First-principles data

Within GGA-PBEsol, RbPtO6I (P312) is found to have an average volume per atom of 16.5 Å3/atom.

Within GGA-PBEsol, VW3Co4Ge4 (Pm) is found to have an average volume per atom of 12.9 Å3/atom.

The (010) surface of Ni3Sn2Sb2 (Cm) (4.0 Å film) was studied in GGA-PBEsol, where its work function Φ equals 4.53 eV.

Within HLE16, a zinc-for-aluminum substitution (Zn_Al) (site 2 of 2) in ordered Sc0.375In0.375Al0.25N (P3m1) (1 in 4) is found to have a total spin moment m_s of the cell of 1.001 μB and a largest on-site spin moment of 0.258 μB.

The neutral copper vacancy (V_Cu) (4-fold site) in titanium copper sulfide Ti3Cu3S8 (R-3m) (28-atom cell, from the pure elements) was studied in r2SCAN meta-GGA, where its energy of formation equals 1.09 eV.

the Hf-Zr-Fe-Sn compound Hf2Zr4FeSn2 (Amm2) was studied in r2SCAN+rVV10, where its E_f equals -0.36 eV per atom.

The (0001) face of tantalum sulfide Ta3S4 (P63/m) (8.3 Å film) was studied in r2SCAN meta-GGA, where its surface energy per unit area equals 1.18 J m⁻².

ordered InAs0.25Sb0.75 (010) (C2/m) (6.2 Å film) was studied in r2SCAN meta-GGA, where its calculated VBM–CBM gap equals 0.00 eV.

In the lab, undoped Cu2CdGeSe4 (α, stannite type, I-42m) shows a band gap of 1.2 eV. Within HSE06 hybrid DFT, a molybdenum-for-germanium substitution (Mo_Ge) in stannite copper cadmium germanium selenide (1 in 5) is found to have a calculated largest energy gap near the Fermi level of 0.992 eV, a calculated energy of the lowest unoccupied state relative to the highest occupied state of 0.992 eV, a total spin moment m_s of the cell of 2 μB and a largest on-site spin moment of 1.513 μB.

When W0.5Mo0.5SSe (alloy, P63/mmc) is measured, the optical gap is 1.74 eV (nanostructure, UV-Vis absorbance). A neutral molybdenum-on-tungsten antisite defect (Mo_W) (next to 6 S) in ordered W0.5Mo0.5SSe (P-6m2) (36-atom cell) was studied in HSE06+D3, where its calculated largest energy gap near the Fermi level equals 0.589 eV and its calculated energy of the lowest unoccupied state relative to the highest occupied state equals 0.589 eV.

Nb substituting for Al in τ-MnAl (P4/mmm) (25% Nb) was studied in r2SCAN meta-GGA, where its length of lattice vector a equals 3.088 Å, its lattice constant c equals 3.088 Å, its average distance from the dopant site to its 12 nearest neighbors equals 2.812 Å and its volumetric strain based on volume per atom equals 9.963 %.

Within PET-OMat-S (machine-learned potential), Ti2MoIr3Si3 (Amm2) is found to have a compression modulus of 222 GPa.

Within PBEsol+SOC, TaW2ReSe8 (Pmm2) is found to have a density of electronic states g(E) within roughly 0.4 eV on either side of the Fermi level of 0.385 states/eV per atom and a largest on-site spin moment of 0.047 μB.

A neutral Pb vacancy (11-fold site) in Pb4F7I (Cmcm) (24-atom cell, from the pure elements) was studied in HSE06 hybrid DFT (remark: doubtful: the cell's symmetry or starting geometry may have kept it from a lower structure), where its energy of formation equals 5.55 eV.

Within r2SCAN+SOC, the (001) face of Ba-Ca-Mg compound Ba3CaMg (Cmcm) (9.3 Å film) is found to have a work function Φ of 2.49 eV.

Within HSE06 hybrid DFT, a neutral C interstitial in Cu6BiO8 (Fm-3m) (30-atom cell) is found to have a density of electronic states g(E) within roughly 0.4 eV on either side of the Fermi level of 0.335 states/eV per atom.

Within DFT-LDA, a neutral Zn-on-Cu antisite in Cu2ZnSnSe2Te2 (Fmm2) (32-atom cell, from the pure elements) (remark: doubtful: it includes the strain energy of another functional's geometry) is found to have an energy of formation of -0.47 eV.

A gallium-for-indium substitution (Ga_In) (next to 4 As) in AlAs2In5P4 (P-4m2) (1 in 20) was studied in WC (remark: doubtful: it includes the strain energy of another functional's geometry), where its substitution energy equals -0.24 eV.

Within r2SCAN meta-GGA, the (11-20) surface of RbCrSe2 (R3m) (5.7 Å film) (remark: doubtful: the cell's symmetry or starting geometry may have kept it from a lower structure) is found to have a total magnetic moment per atom of 0.58 μ_B/atom.

the scandium indium nitride Sc6In2N (Fm-3m) was studied in r2SCAN meta-GGA, where its density of electronic states g(E) within roughly 0.2 eV on either side of the Fermi level equals 0.976 states/eV per atom.

The (010) face of Ta-V-Mo compound Ta3V2Mo3 (Immm) (11.2 Å film) was studied in r2SCAN meta-GGA, where its surface energy per unit area equals 2.81 J m⁻².

The (101) face of W-Rh-Zn compound W4Rh5Zn (P4/mmm) (10.9 Å film) was studied in AM05 (remark: doubtful: it includes the strain energy of another functional's geometry), where its surface energy per unit area equals 3.33 J m⁻².

A neutral nickel-on-phosphorus antisite defect (Ni_P) in scandium nickel phosphide ScNi2P2 (P-3m1) (30-atom cell) was studied in HSE12s, where its density of electronic states g(E) within roughly 0.4 eV on either side of the Fermi level equals 0.514 states/eV per atom.

Within PET-OMat-S (machine-learned potential), the Pd-Au-Ag compound Pd3Au3Ag (P63/m) is found to have an E_f of -0.08 eV per atom.